Compound; Symmetry; Case; Functional; Volume [Å³ per atom]; experiment
beta-SrBr2; Fm-3m; -; PBEsol; 32.6; SrBr2 (P4/n): volume 32.22 Å³/atom (diffraction)
1T-PtS2; -; (10-10) plane strained biaxially by +1.5%; HSE06+D3; 19.1; unstrained PtS2 (P-3m1): volume 18.26 Å³/atom (diffraction)
MgCd2Se3; Cmc2_1; (001) plane strained biaxially by +2%; WC; 28.0; -
MgInCl3; Pm-3m; -; TPSS; 24.7; -
HgS; P4_2/mnm; -; Stillinger-Weber (force field); 27.1; HgS (F-43m): volume 25.05 Å³/atom (diffraction)
InGaAl2N4; P-42m; at a pressure of 2.5 GPa; PET-OMat-S (machine-learned potential); 12.0; -
HfRuFe4; F-43m; -; MACE-MPA-0 (machine-learned potential); 13.5; -
Rh3CuAl4; P4/mmm; -; PBEsol; 13.1; -
InB4N3As2; R3m; -; PBEsol; 10.8; -
NbP; I4_1md; -; r2SCAN; 15.9; -
RbAgGaF6; C2; -; PET-MAD-S 1.6 (machine-learned potential); 17.9; -
TlAgTe; P-6m2; -; PET-MAD-S 1.6 (machine-learned potential); 31.3; TlAgTe (Pnma): volume 27.44 Å³/atom (diffraction)
AgGaP2Se6; C2; -; PET-OMat-S+D3(BJ) (machine-learned potential); 23.4; AgGaP2Se6 (P-31c): volume 23.44 Å³/atom (diffraction)
Li2O; P42/mnm; -0.75% uniaxial strain along [100]; PBEsol+D3(BJ); 9.0; unstrained Li2O (Fm-3m): volume 8.22 Å³/atom (diffraction)
CsRb2Bi; Fm-3m; -; HSE12s; 47.3; -
HfCuIn; P6_3/mmc; -; PBEsol; 17.7; -